Q: What does hybrid DFT (HSE06) give for the (100) facet of α-cristobalite SiO2 (P41212, tetragonal) (thickness t = 7.6 Å)?
A: The calculated band gap is 7.38 eV.
As measured, bulk SiO2 (P3221) has an optical gap of 9.65 eV (low-loss EELS onset).

Q: What does DFT (PBE) give for MnNi2Si (Fm-3m)?
A: The average volume per atom is 11.5 Å³ per atom.

Task: estimate the DFT (PBEsol) result for monoclinic VMnSi2 (P21, monoclinic).
Answer: D(E) averaged from about 0.2 eV below to about 0.2 eV above EF 0.803 states/eV per atom, spin polarization near the Fermi level 2.54 % and maximum site-projected spin moment 0.677 Bohr magnetons

Task: estimate the DFT (PBEsol) result for tetragonal Ru2YSi2 (I4/mmm, tetragonal).
Answer: cell length a 4.137 Å and c-axis lattice parameter 9.498 Å
Measurements on it find a = 4.158, c = 9.546 Å (ThCr2Si2-type body-centered tetragonal, quoted experimental structure).